DFT results

- K3LiIrO4 (C2/c): GGA-PBEsol computed largest eigenvalue gap in the neighborhood of the Fermi level 0.229 eV, computed energy of the lowest unoccupied state relative to the highest occupied state 0.229 eV
- ordered WS$_{1.5}$Te$_{0.5}$, 2D form: HISS computed largest eigenvalue gap in the neighborhood of the Fermi level 2.279 eV, computed energy of the lowest unoccupied state relative to the highest occupied state 2.279 eV
- ordered Ga$_{0.75}$Al$_{0.25}$P$_{0.75}$As$_{0.25}$ (Pm), substitutional Sn on the Al site, site fraction 1/4: DFT-LDA computed largest eigenvalue gap in the neighborhood of the Fermi level 0.963 eV, computed energy of the lowest unoccupied state relative to the highest occupied state 0.000 eV
- ordered Hg$_{0.75}$Zn$_{0.25}$S$_{0.5}$Se$_{0.5}$ (Pmm2), neutral Zn vacancy, supercell size: 32 atoms: HSE computed largest eigenvalue gap in the neighborhood of the Fermi level 0.725 eV, computed energy of the lowest unoccupied state relative to the highest occupied state 0.000 eV
- pyrochlore La$_{2}$Sn$_{2}$O$_{7}$, substitutional Cd on the Sn site, site fraction 1/8: PBE0 computed largest eigenvalue gap in the neighborhood of the Fermi level 2.975 eV, computed energy of the lowest unoccupied state relative to the highest occupied state 1.554 eV, total spin magnetic moment of the cell 2 μB, maximum atom-resolved spin moment 0.247 μB; vs lab value: undoped La2Sn2O7 (pyrochlore, Fd-3m): band gap = 4.5 eV
- delafossite ScCuO2 (R-3m), Pt substituting for Sc, 1 in 7: PBEsol+U computed largest eigenvalue gap in the neighborhood of the Fermi level 1.778 eV, computed energy of the lowest unoccupied state relative to the highest occupied state 0.000 eV; vs lab value: undoped ScCuO2 (3-layer polytype, R-3m): optical gap = 3.88 eV (powder, UV-vis absorption spectra)
- FrHClBr (Pm): HSE computed largest eigenvalue gap in the neighborhood of the Fermi level 5.454 eV, computed energy of the lowest unoccupied state relative to the highest occupied state 5.454 eV
- RbPbAs (P6$_{3}$mc): HSE computed largest eigenvalue gap in the neighborhood of the Fermi level 0.652 eV, computed energy of the lowest unoccupied state relative to the highest occupied state 0.652 eV
- kesterite Cu2ZnGeS4 (I-4): r²SCAN computed largest eigenvalue gap in the neighborhood of the Fermi level 1.034 eV, computed energy of the lowest unoccupied state relative to the highest occupied state 1.034 eV; vs lab value: band gap = 2.25 eV (single crystal, spectroscopic ellipsometry at room temperature)
- ordered Mg$_{0.5}$Cd$_{0.5}$Se$_{0.75}$Te$_{0.25}$ (Cm): B3LYP computed largest eigenvalue gap in the neighborhood of the Fermi level 2.228 eV, computed energy of the lowest unoccupied state relative to the highest occupied state 2.228 eV
- SnGe2Si4 (Imm2): HSE computed largest eigenvalue gap in the neighborhood of the Fermi level 0.591 eV, computed energy of the lowest unoccupied state relative to the highest occupied state 0.591 eV
- Cs$_{2}$Ag$_{2}$ZrS$_{3}$Se (P1), neutral antisite Zr on the Ag sublattice (site 2 of 2), supercell size: 36 atoms: DD-PBE0 computed largest eigenvalue gap in the neighborhood of the Fermi level 1.579 eV, computed energy of the lowest unoccupied state relative to the highest occupied state 1.489 eV, total spin magnetic moment of the cell 1 μB, maximum atom-resolved spin moment 0.203 μB
- ordered Y$_{3}$Sc$_{0.5}$Ga$_{0.5}$N$_{4}$ (R-3m): DD-r²SCANH computed largest eigenvalue gap in the neighborhood of the Fermi level 1.317 eV, computed energy of the lowest unoccupied state relative to the highest occupied state 1.317 eV
- Tl3TaS4 (I-43m), Hg substituting for Tl, 1 in 12: HSE computed largest eigenvalue gap in the neighborhood of the Fermi level 1.358 eV, computed energy of the lowest unoccupied state relative to the highest occupied state 0.802 eV, total spin magnetic moment of the cell 1 μB, maximum atom-resolved spin moment 0.348 μB; vs lab value: undoped Tl3TaS4 (I-43m): band gap = 2.7 eV (optical absorption edge)
- HfS$_{2}$, 2D form: PBE0@PBE computed largest eigenvalue gap in the neighborhood of the Fermi level 2.939 eV, computed energy of the lowest unoccupied state relative to the highest occupied state 2.939 eV
- YAlO$_{3}$ perovskite, substitutional Cd on the Y site, site fraction 1/8: HSE computed largest eigenvalue gap in the neighborhood of the Fermi level 5.973 eV, computed energy of the lowest unoccupied state relative to the highest occupied state 0.219 eV, total spin magnetic moment of the cell 1 μB, maximum atom-resolved spin moment 0.314 μB
- CaLu$_{2}$Po$_{4}$ (P2/m): r²SCAN computed largest eigenvalue gap in the neighborhood of the Fermi level 0.800 eV, computed energy of the lowest unoccupied state relative to the highest occupied state 0.800 eV
- SrAl$_{4}$O$_{7}$ (C2/c), substitutional H on the O site (site 1 of 4), site fraction 1/28: r²SCAN+D3(BJ) computed largest eigenvalue gap in the neighborhood of the Fermi level 4.985 eV, computed energy of the lowest unoccupied state relative to the highest occupied state 0.000 eV; vs lab value: SrAl4O7 (C2/c): optical gap = 5.11 eV (powder, doped with 15% Dy3+, combustion synthesis, UV absorption)
- Pb$_{5}$SnS$_{5}$Se (P3m1): WC computed largest eigenvalue gap in the neighborhood of the Fermi level 0.257 eV, computed energy of the lowest unoccupied state relative to the highest occupied state 0.257 eV
- AlN (R3m): GGA-PBEsol computed largest eigenvalue gap in the neighborhood of the Fermi level 3.706 eV, computed energy of the lowest unoccupied state relative to the highest occupied state 3.706 eV; vs lab value: AlN (2H, P63mc): band gap = 6.2 eV (300 K)
- KNbO3 (Amm2), Se substituting for Nb, 1 in 6: GGA-PBEsol (remark: doubtful: the cell isn't fully relaxed) computed largest eigenvalue gap in the neighborhood of the Fermi level 1.784 eV, computed energy of the lowest unoccupied state relative to the highest occupied state 0.000 eV
- CuSiO$_{3}$ (P2$_{1}$/m), substitutional Co on the Cu site, site fraction 1/6: rev-vdW-DF2 (remark: not the ground state; doubtful) computed largest eigenvalue gap in the neighborhood of the Fermi level 0.668 eV; vs lab value: undoped CuSiO3 (dehydrated dioptase, R-3): band gap = 3.52 eV (powder, 300 K, UV-VIS reflectance)
- BaLaAuTe$_{3}$ (Cmcm), substitutional Mg on the Au site, site fraction 1/6: HSE computed largest eigenvalue gap in the neighborhood of the Fermi level 1.437 eV, computed energy of the lowest unoccupied state relative to the highest occupied state 0.000 eV
- In$_{5}$AlAs$_{6}$ (Pm), substitutional Si on the In site (site 5 of 5), site fraction 1/10: HSE computed largest eigenvalue gap in the neighborhood of the Fermi level 0.426 eV, computed energy of the lowest unoccupied state relative to the highest occupied state 0.000 eV
- CaCuPtO$_{4}$ (Imma), substitutional Cl on the O site (4-fold site), site fraction 1/16: LDA+U computed largest eigenvalue gap in the neighborhood of the Fermi level 0.367 eV, computed energy of the lowest unoccupied state relative to the highest occupied state 0.000 eV
- ordered In$_{0.5}$Ga$_{0.5}$AlO$_{3}$ (R-3), neutral In vacancy, supercell size: 40 atoms: PBEsol+SOC computed largest eigenvalue gap in the neighborhood of the Fermi level 3.141 eV, computed energy of the lowest unoccupied state relative to the highest occupied state 0.000 eV
- Tl$_{3}$CoCl$_{5}$ (I4/mcm), neutral interstitial Tl, supercell size: 36 atoms: GGA-PBEsol (remark: doubtful: it relaxed to a cell whose proportions differ from the given one's by over 8%) computed largest eigenvalue gap in the neighborhood of the Fermi level 0.442 eV, computed energy of the lowest unoccupied state relative to the highest occupied state 0.000 eV
- β-BiTaO$_{4}$, substitutional Ni on the Bi site (site 2 of 2), 12.5% Ni substitution: r²SCAN+rVV10 (remark: doubtful) computed largest eigenvalue gap in the neighborhood of the Fermi level 1.124 eV; vs lab value: undoped BiTaO4 (P-1): band gap = 2.77 eV (powder, UV-visible diffuse reflectance)
- Rb$_{2}$Mg$_{3}$GeP$_{4}$ (C222), neutral interstitial He, supercell size: 30 atoms: AM05 computed largest eigenvalue gap in the neighborhood of the Fermi level 0.984 eV, computed energy of the lowest unoccupied state relative to the highest occupied state 0.984 eV
- spinel LiAl$_{5}$O$_{8}$, neutral O vacancy (next to 3 Al and 1 Li), supercell size: 56 atoms: GGA-PBEsol computed largest eigenvalue gap in the neighborhood of the Fermi level 3.525 eV, computed energy of the lowest unoccupied state relative to the highest occupied state 3.525 eV
- CsZn4P3 (P4/mmm): GW (G0W0 from HSE06) computed largest eigenvalue gap in the neighborhood of the Fermi level 1.152 eV, computed energy of the lowest unoccupied state relative to the highest occupied state 1.152 eV
- AgAlS$_{2}$ (P3m1), substitutional Hf on the Ag site, site fraction 1/9: HSE computed largest eigenvalue gap in the neighborhood of the Fermi level 1.338 eV, computed energy of the lowest unoccupied state relative to the highest occupied state 0.000 eV; vs lab value: undoped AgAlS2 (chalcopyrite, I-42d): band gap = 3.13 eV